Simulation summary

RbZnScTe3 (Cmcm) by r²SCAN+rVV10 → K0 25 GPa
YFe3 (No. 166) by r²SCAN → K0 109 GPa
W2MnB2 (P4/mbm) by r²SCAN+rVV10 → K0 319 GPa
MgInAlTe4 (No. 82) by r²SCAN → K0 27 GPa
Li2B2O4(OH)4 (No. 14) by r²SCAN+rVV10 → K0 43 GPa
paramontroseite VO2 (Pnma) by r²SCAN → K0 88 GPa [measured: VO2 (monoclinic M1, P21/c): bulk modulus = 194 GPa (single crystal, 300 K, single-crystal XRD equation of state)]
TiRuO4 (No. 65) by r²SCAN → K0 252 GPa
chalcopyrite CdGeAs2 (I-42d) by r²SCAN+rVV10 → K0 64 GPa [measured: bulk modulus = 69.7 GPa]